Computed values

BLYP run on zirconium molybdenum nitride ZrMoN (P4/nmm, no. 129) finished: formation enthalpy = -1.13 eV per atom
N12 run on bismuth antimonate (BiSbO4) (I41/a, no. 88) (remark: doubtful: it includes the strain energy of another functional's geometry) finished: formation enthalpy = -1.35 eV per atom
r2SCAN run on AlGa2InN2As2 (Pm, no. 6), pressure: 4 GPa (remark: without LO-TO splitting) finished: highest-frequency Γ mode without LO–TO splitting = 570 1/cm
r2SCAN run on V3MoSi2 (Cmmm), on the lattice of Ti3MoSi2 finished: mean nearest-neighbor separation = 2.624 Å, average of the 12 shortest interatomic distances from the V site = 2.786 Å
r2SCAN run on magnesium cadmium zinc oxide Mg2CdZnO4 (P-4m2, no. 115), ε_[001] = +1%, uniaxial finished: computed minimum direct energy gap = 1.824 eV
PBEsol run on Ruddlesden-Popper barium orthostannate finished: volume = 16.2 Å3/atom [measured: volume 16.17 Å³/atom (diffraction)]
AK13 run on AgSrSCl (P4/nmm, no. 129), ε_[001] = +1.2%, uniaxial finished: computed energy band gap = 2.48 eV
HSE03 run on SrFe2S4 (I4/m), on the lattice of BaFe2S4 finished: net spin moment = 0.00 μB/atom
r2SCAN run on zinc metavanadate (ZnV2O6) (Amm2, no. 38), pressure: 2 GPa finished: a-axis length = 5.115 Å, b = 5.355 Å, lattice parameter c = 9.486 Å, density ρ = 3.364 g/cm^3, mean nearest-neighbor separation = 1.740 Å, smallest first-neighbour distance of vanadium = 1.571 Å [measured: ZnV2O6 (C2) at ambient pressure: density 4350 kg/m³]
PBEsol run on NaLiSO4 (I-4, no. 82) finished: compression modulus = 37 GPa
PET-MAD-S 1.6 (machine-learned potential) run on NaBrF2 (P63/mmc, no. 194) finished: lowest zone-center optical phonon frequency (negative if imaginary) = -43.99 1/cm
HISS run on cadmium rhodium fluoride CdRhF6 (R-3, no. 148), fixed HgRhF6 cell finished: maximum site-projected spin moment = 0.721 μ_B
PBEsol run on Sr4SbTe2Cl (I4/mmm, no. 139) (remark: doubtful) finished: mean high-frequency relative permittivity = 6.669, orientationally averaged refractive index in the long-wavelength limit = 2.583
HSE06 run on Y2PdZnO6 (R-3) finished: computed energy band gap = 3.37 eV
HSE06 run on intermetallic RhNiCu (P3m1, no. 156) finished: computed energy band gap = 0.00 eV
SCAN+rVV10 run on intermetallic BaRu2Sn (R-3m, no. 166) finished: net spin moment = 0.37 μB/atom